Q: What does vdW-DF-C09 give for Ti5Ru3 (No. 123)?
A: The enthalpy of formation is -0.6 eV atom⁻¹.

Q: What does HSE06 hybrid DFT give for AuGeAs (R3m)?
A: The calculated E_gap is 1.1 eV.

Q: What does DFT (PBEsol) give for ZrIrCoAl (No. 216) ((001)-plane biaxial strain: +2.4%, cell clamped out of plane)?
A: The near-Fermi-level density of states (DOS, window half-width ≈ 0.2 eV) is 0.358 states/eV per atom, the mean carrier speed at the Fermi energy is 3.759 10⁵ m/s, the spin polarization P close to the Fermi level is 73.44 %, the largest local spin magnetic moment μ_spin is 0.993 μ_B, the energy relative to the unstrained structure is 21.80 meV/atom and the mean in-plane stress (negative in compression) is 9.321 GPa.

Q: What does MS0 give for InGa3As2Sb2 (No. 38) (pressurized to 4 GPa)?
A: The atomic volume is 26 Å³/atom.

Task: estimate the DFT-LDA result for InGaBAlP4 (No. 6) (ε_[001] = -3.6%, uniaxial).
Answer: energy relative to the unstrained structure 11.64 meV/atom and σ (uniaxial, tension positive) -5.412 GPa

Task: estimate the HSE06 hybrid DFT result for Ti2Rh4SiGe (No. 65).
Answer: calculated E_gap 0.0 eV

When unstrained TiAgF6 (P-1) is measured, the volume is 14.10 Å³/atom (diffraction).
Q: What does MACE-MPA-0 (machine-learned potential) give for TiAgF6 (No. 2) (biaxial ε∥ = +1.5%, (001) plane)?
A: The atomic volume is 17 Å³/atom.

Q: What does MACE-MPA-0 (machine-learned potential) give for MoNiGe (No. 62)?
A: The lowest Γ-point phonon frequency excluding acoustic modes (imaginary reported as negative) is 81.71 cm⁻¹.

Experimentally, GaP (zincblende, F-43m) has an electron mobility of 160 cm²/(V s) (300 K, donor density about 1e17 cm-3). Experimentally, unstrained GaP (phase not stated) has a hole mobility of 150 cm²/(V s) (298 K, intrinsic, nominal value).
Q: What does PBEsol on HSE06 bands with spin–orbit coupling give for hexagonal gallium(III) phosphide (biaxial ε∥ = +2.4%, (10-10) plane)?
A: The directionally averaged electron mobility at 300 K is 261.5 cm² V⁻¹ s⁻¹, the electron mobility (strain-plane average, 300 K) is 359.7 cm² V⁻¹ s⁻¹, the out-of-plane electron mobility at 300 K under in-plane strain is 65.11 cm² V⁻¹ s⁻¹, the direction-averaged hole drift mobility at 300 K is 382.5 cm² V⁻¹ s⁻¹, the average hole mobility in the strained plane at 300 K is 180.9 cm² V⁻¹ s⁻¹ and the hole mobility perpendicular to the strained plane at 300 K is 785.6 cm² V⁻¹ s⁻¹.

Q: What does PBEsol+D3(BJ) give for Cs4AuLiAs2 (No. 12)?
A: The enthalpy of formation is -0.6 eV atom⁻¹.

Task: estimate the r2SCAN meta-GGA result for BaSrMgWO6 (F-43m) (at 7.5 GPa).
Answer: unit-cell parameter a 7.897 angstrom, crystal density 7.137 g/cm^3, average nearest-neighbour interatomic distance 2.103 angstrom, smallest first-neighbour distance of magnesium 2.032 angstrom, distance from Mg to its farthest first-shell neighbor 2.032 angstrom and volumetric strain -4.624 %

Q: What does DFT (PBEsol) give for ZrSnO4 (No. 65)?
A: The lowest Γ-point phonon frequency excluding acoustic modes (imaginary reported as negative) is 116.7 cm⁻¹.

Task: estimate the HSE06 hybrid DFT result for Sc3Co2Ga (No. 123) (-3.6% strain along the [001] axis, no transverse cell relaxation).
Answer: calculated E_gap 0.0 eV

Task: estimate the HSE06 hybrid DFT result for HfNb3AuIn (No. 1).
Answer: enthalpy of formation -0.2 eV atom⁻¹

Task: estimate the PET-OMAD-S (machine-learned potential) result for TiGeO4 (No. 113).
Answer: mean phonon thermal conductivity κph at a temperature of 300 K 7.398 W m⁻¹ K⁻¹, in-plane (⊥ c) lattice thermal conductivity at 300 K 8.097 W m⁻¹ K⁻¹, lattice thermal conductivity parallel to c (300 K) 6.002 W m⁻¹ K⁻¹ and average κL at 300 K (isotopically pure) 7.460 W m⁻¹ K⁻¹

Task: estimate the rVV10 result for Mo2SSe2Te (No. 156) (fixed Hf2SSe2Te cell).
Answer: near-Fermi-level density of states (DOS, window half-width ≈ 0.2 eV) 0.921 states/eV per atom, spin polarization P close to the Fermi level 64.95 % and largest local spin magnetic moment μ_spin 1.813 μ_B

Task: estimate the r2SCAN+rVV10 result for strontium pyroantimonate weberite.
Answer: calculated direct gap Eg,dir 2.706 eV

Task: estimate the MS2 result for BaPtTe6 (No. 2) (remark: doubtful: it includes the strain energy of another functional's geometry).
Answer: enthalpy of formation -0.5 eV atom⁻¹

Task: estimate the DFT (PBEsol) result for K2MgSiS4 (No. 121).
Answer: elastic stiffness coefficient c13 10.54 GPa, elastic stiffness coefficient c33 96.83 GPa, elastic stiffness coefficient c44 11.45 GPa, Poisson's ratio νH in the Hill approximation 0.270, longitudinal sound velocity vl (polycrystalline) 4.599 km/s and polycrystalline transverse sound velocity 2.581 km/s

Q: What does WC give for disilicon carbide (No. 119)?
A: The atomic volume is 13 Å³/atom.

Task: estimate the HSE06 hybrid DFT result for TiCuAl3 (No. 156).
Answer: calculated E_gap 0.0 eV

Task: estimate the r2SCAN meta-GGA result for SrIrCoSi2 (No. 119).
Answer: enthalpy of formation -0.7 eV atom⁻¹

Task: estimate the DFT-LDA result for Mo3HfS7Te (P3m1).
Answer: atomic volume 18 Å³/atom

Q: What does HSE06 hybrid DFT give for InB4NAs4 (No. 160)?
A: The calculated direct gap Eg,dir is 0.999 eV.